Ba2InRuO6 (P-3m1): theory against experiment

Volume: calculated: r2SCAN 14.39 Å³/atom | experiment: 14.34 Å³/atom (diffraction)